LuCu4Au (F-43m): theory against experiment

Debye temperature
- calculated, MACE-MPA-0 (machine-learned potential): 270.1 K
- calculated, PBEsol: 277.5 K
- expt.: 265 K (polycrystal, calorimetric, relaxation calorimetry)

Lattice constant a
- calculated, r²SCAN: 6.999 Å
- expt.: 7.037 Å (powder XRD)
- expt.: 7.051 Å (polycrystal, 295 K, powder X-ray diffraction)